First-principles data

crystal & symmetry & case & functional & remark & result & expt. \\
\hline
rutile F$_{2}$Mg & P4$_{2}$/mnm & $\mathrm{Au_{Mg}}$ center, 1 of 8 replaced & DFT (PBEsol) & - & calculated largest energy gap near the Fermi level 2.271 eV; calculated E$_{LUMO}$ − E$_{HOMO}$ 0.405 eV & undoped F2Mg (P42/mnm): band gap = 12.2 eV \\
O$_{4}$ScTa & Cmmm & $\mathrm{N_{O}}$ center (next to 1 Sc and 2 Ta), 1-in-16 doping, with -3% equibiaxial strain parallel to (100), a {110} plane of the underlying tetragonal lattice & DFT (PBEsol) & - & unit-cell parameter a 6.646 Å; b lattice parameter 6.752 Å; unit-cell edge length c 3.019 Å; mean distance between the dopant and its 3 nearest neighbours 2.013 Å; relative change in mean atomic volume 0.276 % & - \\
Ni2GeSi & P21/m & (010) surface, 6.8 Å film & SevenNet-0 (machine-learned potential) & - & surface energy σ 1.29 J m⁻² & - \\
Janus SSeSn & - & two-dimensional crystal, 2-layer stack & revPBE+D3(BJ) & doubtful & conduction band minimum below the vacuum level 4.90 eV & - \\
Ag$_{3}$Cu$_{4}$Ni & Cm & - & PW91 & - & mean density of states in a window of roughly ±0.4 eV centred on E$_{F}$ 0.451 states/eV per atom & - \\
ordered Sn$_{0.5}$Ge$_{0.5}$Se$_{0.5}$S$_{1.5}$ & Pm & - & r²SCAN+D3(BJ) & doubtful: it includes the strain energy of another functional's geometry & alloy formation enthalpy from the P2/m parent compounds SnGeSe$_{4}$ and SnGeS$_{4}$ 3.138 meV per atom & - \\
Hf2CN & R-3m & Sn substituting for Hf, 25% Sn & r2SCAN meta-GGA & - & mean density of states in a window of roughly ±0.4 eV centred on E$_{F}$ 0.045 states/eV per atom & - \\
ordered In$_{0.5}$Ga$_{0.5}$AlO$_{3}$ & R3 & neutral $\mathrm{V_{Al}}$ center (site 2 of 2), supercell of 40 atoms & DFT (PBE) & - & cell spin magnetic moment 3.001 μB; highest spin magnetic moment among all atomic sites 0.373 μB & - \\
Mg2PtSi & P63/mmc & (10-10) surface, 3.7 Å film & DFT-LDA & doubtful & mean density of states in a window of roughly ±0.2 eV centred on E$_{F}$ 0.503 states/eV per atom & - \\
Ge$_{5}$HfN$_{4}$O$_{6}$ & Cm & - & MACE-MPA-0+D3(BJ) (machine-learned potential) & - & bulk elastic modulus 154 GPa & - \\
CoNiSi$_{4}$(101) slab & P4/mmm & t$_{film}$ = 12.3 Å & DFT (PBEsol) & - & E$_{vac}$ − E$_{F}$ 4.96 eV & - \\
InN$_{4}$Sc$_{2}$Y(100) slab & I4/mmm & t$_{film}$ = 9.3 Å & HSEsol & doubtful: the k-points may have missed a band edge, or a crossing of bands & valence band maximum below the vacuum level 4.36 eV & - \\
CeSiO4 & I41/amd & - & SevenNet-l3i5 (machine-learned potential) & - & E$_{form}$ -3.10 eV/atom & formation enthalpy = -1972 kJ/mol (powder, 298 K, oxide melt solution calorimetry) \\
1T-HfS2 & P-3m1 & sheet, 1 layer & PBE+D3(BJ) & - & m$_{e}$* 0.41 m0 & - \\
MoNbSe$_{3}$Te & P3m1 & neutral $\mathrm{V_{Mo}}$ center, 24-atom simulation cell, with respect to the elemental phases & r²SCAN+D3(BJ) & - & defect formation enthalpy ΔH$_{f}$ 5.32 eV & - \\
SrAgNiAs2 & I-4m2 & (100) surface, 4.3 Å film & PET-OMat-S (machine-learned potential) & - & surface energy σ 0.56 J m⁻² & - \\